First-principles data

Formula, Symmetry, Case, Method, Remark, Result, measured
tetragonal ditantalum silicide, "I4/mcm, tetragonal", "Mg_Si, 25% Mg", v2-sregTM, -, DOS within ~0.4 eV of EF 0.610 states/eV per atom, -
hexagonal HfZrAsP, "P-6m2, hexagonal", "neutral Hf_Zr, 32-atom cell", r2SCAN+SOC, -, DOS within ~0.4 eV of EF 0.271 states/eV per atom, -
hexagonal nickel carbide, "P6_322, hexagonal", "(11-20) surface plane, 9.0 Å film", r2SCAN, -, DOS within ~0.2 eV of EF 0.673 states/eV per atom, -
triclinic Cu10In5B5Se18Br2, "P1, triclinic", far pair, CAM-B3LYP, -, calculated largest spacing between adjacent energy levels near the Fermi level 3.721 eV; calculated HOMO-LUMO gap 3.721 eV, -
Zr3Hf2TiPd6, Cmmm, -, r2SCAN, -, volumetric mass density 10.13 g/cm3; mean nearest-neighbor separation 2.765 angstrom; lattice parameter a 4.500 angstrom; unit cell dimension b 13.52 angstrom; c-axis length 7.094 angstrom; average distance d_avg from Ti to the 8 nearest atoms 2.698 angstrom, -
tetragonal Ti5Sb3, "I4/mcm, tetragonal", "(101) surface plane, 7.2 Å film", MS-B86bl, -, calculated energy gap 0.0 eV, -
Au2Cu3Al2, -, "slab cut parallel to the (001) plane, about 13 Å thick (on the ordered crystal's own axes), with In for the outermost Al", PBEsol, -, DOS within ~0.2 eV of EF 0.323 states/eV per atom, -
La8FeGa2, P-1, -, r2SCAN, -, lattice parameter a 5.436 angstrom; unit cell dimension b 6.783 angstrom; c-axis length 9.666 angstrom, -
tetragonal ordered Mg2.5Zn0.5Ag2, "P4/mmm, tetragonal", "neutral V_Zn, 40-atom cell", r2SCAN, -, DOS within ~0.4 eV of EF 0.271 states/eV per atom, -
trigonal InGeTe3, "P-31m, trigonal", "two-dimensional structure, 1 layer", LDA, -, ionization potential (IP) 5.5 eV, -
rhombohedral zinc selenide, "R3m, rhombohedral", "(11-20) surface plane, 8.0 Å film", MACE-MPA-0+D3(BJ) (machine-learned potential), -, specific surface energy 0.5 J m-2, "ZnSe (F-43m): surface energy 0.6 J/m² ((110) face, fracture energy, fracture experiments)"
rhombohedral Ta7Mo, "R-3m, rhombohedral", -, r2SCAN, -, lattice parameter a 4.632 angstrom; c-axis length 22.84 angstrom, -
orthorhombic MoSTe, "Pmmn, orthorhombic", -, sX-LDA, -, calculated minimum direct energy gap 1.169 eV, -
orthorhombic CdHg4SSe4, "Imm2, orthorhombic", "(100) surface plane, 8.6 Å film", optB88-vdW, -, EA 4.8 eV, -
Tl2RuCl2Br4, C2/m, "(110) surface, 17.0 Å film", SevenNet-l3i5 (machine-learned potential), -, specific surface energy 0.0 J m-2, -
tetragonal Y2ScIn2, "P4/mbm, tetragonal", "(100) surface plane, 15.6 Å film", r2SCAN+D3(BJ), -, vacuum work function 3.4 eV, -
tetragonal ordered TiIn0.5Al0.5, "P4/mmm, tetragonal", -, r2SCAN, -, lattice parameter a 2.896 angstrom; c-axis length 8.346 angstrom; volumetric mass density 5.633 g/cm3; mean nearest-neighbor separation 2.828 angstrom; minimum distance between any two atoms 2.805 angstrom, -
orthorhombic ordered Ca4Mg2.5Zn0.5, "Cmmm, orthorhombic", -, MACE-MPA-0 (machine-learned potential), -, S-wave velocity of the polycrystalline material 2.604 km s⁻¹; Debye temperature from elastic constants 271.0 K, -
Mo3Se4, R-3, "C substituting for Se (3-fold site), 1 in 16", HSE06, -, calculated largest spacing between adjacent energy levels near the Fermi level 1.015 eV; calculated HOMO-LUMO gap 0.219 eV, "undoped Mo3Se4 (Chevrel phase, R-3): band gap 0 eV (a metal, no gap)"
tetragonal Ba2IrO4, "P4/mmm, tetragonal", -, TASK, not the ground state, maximum local spin moment 1.750 Bohr magnetons, "Ba2IrO4 (I4/mmm): ordered moment 0.34 μB (for Ir, muon spin rotation)"
monoclinic Sr2SnS3, "C2/c, monoclinic", "(001) surface plane, 7.9 Å film", PBEsol, -, specific surface energy 0.5 J m-2, -
CdI2-type zirconium ditelluride, -, "Rh_Zr, 1 in 9", LDA, -, DOS within ~0.4 eV of EF 0.336 states/eV per atom, -
trigonal ordered Sn0.25Ge0.6875Si0.0625, "P3m1, trigonal", "Pb_Sn (site 3 of 4), 1 in 12", PBEsol, -, DOS within ~0.4 eV of EF 0.175 states/eV per atom, -
Cu2LaSbO2SSe, Imm2, -, B3PW91, doubtful: it includes the strain energy of another functional's geometry, Cu2Sb2O2SSe–Cu2La2O2SSe mixing energy (P4mm endmembers as reference) -50.95 meV/atom, -